Calculated properties

According to PBEsol, Ta2B in P-3m1, No. 164 has a cell volume per atom of 14.3 Å^3/atom. In experiments on Ta2B (I4/mcm), the volume is 13.56 Å³/atom (diffraction).

According to PBE+D3(BJ), TiMoS4 in P-6m2, No. 187 (remark: without LO-TO splitting) has an ω_max(Γ) of 446 cm⁻¹.

According to PET-OMat-S+D3(BJ) (machine-learned potential), Cd2MgSeTe2 in P3m1, No. 156 has a lowest zone-center optical phonon frequency (negative if imaginary) of 21.89 cm⁻¹.

According to PET-MAD-S 1.6 (machine-learned potential), Li6MoO6 in R-3, No. 148 has a stiffness matrix element C44 of 69.22 GPa, a Poisson's ratio from the Hill-averaged bulk and shear moduli of 0.269, a speed of sound (longitudinal, polycrystalline) of 7.261 km/s, a transverse acoustic velocity v_T in polycrystalline form of 4.079 km/s and a Debye characteristic temperature from elastic data of 634.0 K.

At the mBJ level, SrSnF4 in P21, No. 4 shows a calculated minimum direct band gap of 4.775 eV.

At the HSE06 level, InCuBr3 in P21/c, No. 14 shows a calculated VBM–CBM gap of 0.00 eV.

According to PBE, AlN (+1% biaxial strain in the (0001) plane) has an elastic strain energy of 2.846 meV per atom and an average in-plane stress (tensile positive) of 4.289 GPa.

According to rev-vdW-DF2, h-BN in P63/mmc, No. 194 (+0.8% uniaxial strain along [11-20]) has a CBM effective mass of 0.52 m_e.

At the PBE level, a sheet of Al2NCl shows a hole effective mass (harmonic mean over directions) of 1.225 m_e.

At the LDA level, InAl2N3 in P3m1, No. 156 (+1% uniaxial strain along [11-20]) shows a calculated VBM–CBM gap of 1.25 eV.

According to PBEsol, ordered PbSi0.5Ge1.5 in Cm, No. 8 (+3.6% uniaxial strain along [001], other dimensions held) has a mean nearest-neighbour distance of 2.552 Å, a smallest first-neighbour distance of germanium of 2.432 Å and a longest Ge–X distance (X = first-shell neighbor) of 2.763 Å.

At the PBEsol level, rock-salt NaBr in Fm-3m, No. 225 (remark: without LO-TO splitting) shows an ω_max(Γ) of 136 cm⁻¹. Measurements on NaBr (Fm-3m) find a highest zone-centre phonon of 135 cm⁻¹ (film, far-infrared transmission).

At the AM05 level, CsCl in Pm-3m, No. 221 (-1.5% biaxial strain in the (110) plane) shows a cell volume per atom of 34.5 Å^3/atom. When unstrained CsCl (Pm-3m) is measured, the volume is 35.04 Å³/atom (diffraction).

At the PET-OMat-S (machine-learned potential) level, Al2S3 in Cc, No. 9 shows a lowest zone-center optical phonon frequency (negative if imaginary) of 88.15 cm⁻¹.

At the LDA level, Fe2Co4InAl in R-3m, No. 166 (+2.4% biaxial strain in the (0001) plane) shows a calculated VBM–CBM gap of 0.00 eV.

At the LDA level, Ga4TeSeS2 in P3m1, No. 156 (+1% biaxial strain in the (0001) plane) shows a cell volume per atom of 23.7 Å^3/atom.

According to PBEsol, L21 NbRu2Al (at 1.5 GPa) has a length of lattice vector a of 6.111 Å, a ρ of 9.374 g/cm³, a mean nearest-neighbour distance of 2.646 Å, a smallest first-neighbour distance of ruthenium of 2.646 Å, a longest Ru–X distance (X = first-shell neighbor) of 2.646 Å and a (V − V_0)/V_0 of -0.584 %. When NbRu2Al (Fm-3m) at ambient pressure is measured, a = 6.135 Å (diffraction).

According to LDA, vacancy-ordered double perovskite Cs2SnI6 (-2% uniaxial strain along [001]) has a cell volume per atom of 40.3 Å^3/atom. Experiment gives unstrained Cs2SnI6 (Fm-3m) a volume of 43.67 Å³/atom (293 K, diffraction).

According to PET-MAD-S 1.6 (machine-learned potential), ordered Zr0.25Ti0.75O2 in C2/m, No. 12 (-1% biaxial strain in the (001) plane) has a cell volume per atom of 10.9 Å^3/atom.

According to HSE06@PBE, Ga3AlO6 in Cm (-2.4% biaxial strain in the (100) plane, other dimensions held) has a calculated minimum direct band gap of 4.725 eV. In the lab, Al0.5Ga1.5O3 (alloy, monoclinic beta, C2/m) shows a band gap of 5.15 eV (film, XPS energy loss onset).

At the PBE level, ScBiFe2O6 in R3, No. 146 (remark: not the ground state) shows a magnetic moment of 1.00 μB/atom.

According to PET-OMat-S (machine-learned potential), TaMoCo3Ni3 in Pm, No. 6 has a G_VRH of 107.8 GPa, a modulus of elasticity (Hill average) of 279.5 GPa, a Poisson's ratio from the Hill-averaged bulk and shear moduli of 0.297, a speed of sound (longitudinal, polycrystalline) of 5.818 km/s, a transverse acoustic velocity v_T in polycrystalline form of 3.127 km/s and a Debye characteristic temperature from elastic data of 455.8 K.

At the PBEsol level, rock-salt ZrN in Fm-3m, No. 225 (at 8 GPa) shows a cell volume per atom of 11.4 Å^3/atom. Experimentally, ZrN (Fm-3m) at ambient pressure has a volume of 11.99 Å³/atom (diffraction).

At the HSE03 level, MgSiP2 in Pna21 shows a calculated minimum direct band gap of 2.490 eV. In the lab, MgSiP2 (chalcopyrite, I-42d) shows a band gap of 2.34 eV (UV-vis-NIR transmittance).

According to PBE, gamma-MoC in P-6m2 (+1% uniaxial strain along [0001]) has a density of states N(E) averaged over approximately E_F ± 0.2 eV of 0.218 states/eV per atom, an average Fermi velocity of 5.383 10⁵ m/s, an elastic strain energy of 2.479 meV per atom and a stress along the uniaxial loading direction (positive for tension) of 7.847 GPa.

According to PBEsol, Cd2V2O7 in Fd-3m, No. 227 (on the lattice of Cd2Ta2O7) has a mean nearest-neighbour distance of 2.017 Å and an average distance from the V site to its 6 nearest neighbors of 1.929 Å.

According to r²SCAN+D3(BJ), GaBNSb in P-6m2, No. 187 has a density of states N(E) averaged over approximately E_F ± 0.2 eV of 0.044 states/eV per atom.

At the r2SCAN level, ScCdInO4 in Imma (-1.5% uniaxial strain along [100]) (remark: doubtful) shows a hole effective mass (harmonic mean over directions) of 2.889 m_e.

At the PBE+D3(BJ) level, AlB2As3 in P-6m2, No. 187 (at 2 GPa) shows a cell volume per atom of 16.8 Å^3/atom.

According to r²SCAN+D3(BJ)-ATM, Li3LaBi2 in P-3m1, No. 164 (-1% biaxial strain in the (0001) plane) has a calculated minimum direct band gap of 0.959 eV.

At the r²SCAN+rVV10 level, Ti5SSe5Te4 in P3m1, No. 156 (remark: doubtful: the average over energy may be far from the value at the Fermi level itself, and can even change the other way) shows a density of states N(E) averaged over approximately E_F ± 0.4 eV of 0.361 states/eV per atom.

According to r2SCAN, YScGa2N4 in I-4, No. 82 has a ρ of 4.994 g/cm³, a mean nearest-neighbour distance of 2.027 Å, a length of lattice vector a of 4.873 Å, a c-axis lattice parameter of 9.224 Å and an average distance from the Sc site to its 4 nearest neighbors of 2.111 Å.